Computed values

With BEEF-vdW, we obtain for a neutral Ti-on-Mo antisite in ZrTiMoCu [F-43m] (32-atom cell) an average DOS within approximately ±0.4 eV of the Fermi level of 0.874 states/eV per atom. With DFT (LDA), we obtain for vanadium replacing zinc in stannite-type Cu2ZnGeTe4 (1 out of 5) (remark: doubtful: the run may have ended in a false, metastable or unconverged electronic or spin state) a cell spin magnetic moment of 0.002 μ_B and a maximum atom-resolved spin moment of 0.001 μ_B. Calculations on the (001) surface plane of Pd4Te (palladium telluride) [#114] (slab thickness = 5.7 Å) with r²SCAN+SOC (remark: doubtful: it includes the strain energy of another functional's geometry) yield a specific surface energy of 1.2 J/m². With HSEsol, we obtain for a neutral tin interstitial in KNaSn2Cl6 (potassium sodium tin chloride) [#146] (supercell of 30 atoms) a computed largest energy gap near the Fermi level of 2.037 eV and a computed electronic gap between occupied and empty levels of 2.037 eV. With TM, we obtain for the (100) surface plane of Y3Sc2InN6 (yttrium scandium indium nitride) [#12] (slab thickness = 10.0 Å) an ionisation energy of 3.2 eV. With DFT (r2SCAN), we obtain for a neutral F vacancy (site 2 of 2) in post-perovskite NaZnF3 [Cmcm] (30-atom cell) a computed largest energy gap near the Fermi level of 2.985 eV and a computed electronic gap between occupied and empty levels of 0.498 eV. Calculations on the (110) surface plane of NbW5Mo4 intermetallic [#123] (slab thickness = 4.5 Å) with hybrid DFT (HSE06) (remark: doubtful: it includes the strain energy of another functional's geometry) yield a specific surface energy of 3.3 J/m². Calculations on Mg2La3Cd intermetallic [#38] with BLYP (remark: doubtful: it includes the strain energy of another functional's geometry) yield a formation energy from the elements of -0.1 eV/atom. With hybrid DFT (HSE06), we obtain for BaAg2SiSTe3 [#8] a computed largest energy gap near the Fermi level of 1.583 eV and a computed electronic gap between occupied and empty levels of 1.583 eV. With HSE12s, we obtain for a (010)-oriented TaSi2C3 surface [#36] (slab thickness = 8.5 Å) a work function of 4.3 eV. With DSH, we obtain for LiScI4 [C2/m] a computed largest energy gap near the Fermi level of 3.589 eV and a computed electronic gap between occupied and empty levels of 3.589 eV. Calculations on niobium replacing barium in cubic barium tin oxide [#221] (1 out of 8) with DFT (r2SCAN) yield a substitutional energy of 5.3 eV. Calculations on the (001) surface plane of TaMoB (tantalum molybdenum boride) [#63] (slab thickness = 6.3 Å) with hybrid DFT (HSE06) yield a computed band-gap energy of 0.0 eV. With PET-OMat-S (machine-learned potential), we obtain for La2CoSiGe [#8] a vt (polycrystal) of 2.154 km s⁻¹ and a θD from elastic constants of 253.4 K. With MS0, we obtain for zinc replacing magnesium (next to 4 Ag and 2 Mg) in Sr2Mg3Ag2 intermetallic [#12] (1 out of 12) an average DOS within approximately ±0.4 eV of the Fermi level of 0.522 states/eV per atom. With hybrid DFT (HSE06), we obtain for the (100) surface plane of PtIn5 intermetallic [#11] (slab thickness = 8.3 Å) (remark: doubtful: it includes the strain energy of another functional's geometry) a specific surface energy of 0.6 J/m². Calculations on hafnium replacing scandium in L12 ScIr3 (1 out of 8) with DFT (PBEsol) yield an average DOS within approximately ±0.4 eV of the Fermi level of 0.904 states/eV per atom. Calculations on NbRhNi2 intermetallic [#59] with SevenNet-l3i5 (machine-learned potential) yield an incompressibility of 215 GPa. With DFT (r2SCAN), we obtain for Nb4Rh4As3P [#6] an average DOS within approximately ±0.4 eV of the Fermi level of 0.595 states/eV per atom, a G_Hill of 76.64 GPa, a VRH-averaged elastic modulus E of 205.9 GPa, a mixing enthalpy with respect to Pnma NbRhP and Pnma NbRhAs of -0.608 meV atom⁻¹, a VRH Poisson's ratio of 0.343 and a longitudinal sound speed in the polycrystalline material of 5.810 km s⁻¹. With DFT (PBEsol), we obtain for MgYbGa4 [P-6m2] a formation energy from the elements of -0.4 eV/atom. With DFT (r2SCAN), we obtain for the (100) surface plane of VNbO4 (vanadium niobium oxide) [#35] (slab thickness = 6.6 Å) a work function of 4.9 eV. With HLE17, we obtain for the neutral calcium vacancy in Ca2PdAl3 intermetallic [#166] (supercell of 24 atoms) an average DOS within approximately ±0.4 eV of the Fermi level of 0.486 states/eV per atom. Calculations on the (001) surface plane of RbNaMgO2 (rubidium sodium magnesium oxide) [#15] (slab thickness = 4.6 Å) with hybrid DFT (HSE06) yield a specific surface energy of 0.6 J/m². With hybrid DFT (HSE06), we obtain for a (100)-oriented lanthanum titanium trioxide surface [#12] (slab thickness = 13.1 Å) (remark: doubtful) an electron affinity χ of 1.4 eV. Calculations on Zr4C2N [#65] with LAK yield an average DOS within approximately ±0.4 eV of the Fermi level of 0.303 states/eV per atom. With r²SCAN+SOC, we obtain for the (11-20) surface plane of BaSrCu2Si2 (barium strontium copper silicide) [#164] (slab thickness = 8.2 Å) an average DOS within approximately ±0.2 eV of the Fermi level of 0.808 states/eV per atom. With SevenNet-l3i5 (machine-learned potential), we obtain for SrPtSn3 intermetallic [#42] an incompressibility of 65 GPa. With rev-vdW-DF2, we obtain for a sheet of ZrSe2 [P-6m2] (1 layer) a computed band-gap energy of 0.8 eV. Measurements on ZrSe2 (P-3m1) find a band gap of 1.1 eV (film, doped, 1 layer, 300 K, ARPES). With r²SCAN+D3(BJ), we obtain for the (010) surface plane of SrYAuSe3 (strontium yttrium gold selenide) [#11] (slab thickness = 6.1 Å) an ionisation energy of 4.6 eV. With SOGGA, we obtain for La5TlS4 (lanthanum thallium sulfide) [#87] an average DOS within approximately ±0.4 eV of the Fermi level of 0.484 states/eV per atom. Calculations on the neutral platinum vacancy (6-fold site) in SrPt4B (strontium platinum boride) [#191] (supercell of 36 atoms) with hybrid DFT (HSE06) yield an average DOS within approximately ±0.4 eV of the Fermi level of 0.364 states/eV per atom. Calculations on fluorine replacing sulfur in Pb3SSeTe [#12] (1 out of 6) with DFT (r2SCAN) yield a unit-cell parameter a of 14.60 Å, a b-axis lattice constant of 4.428 Å, a unit-cell parameter c of 12.47 Å, a doped-site bond distance d_avg, averaged over the 6 nearest neighbours of 3.095 Å and an atomic volume change ΔΩ/Ω0 of -0.237 %.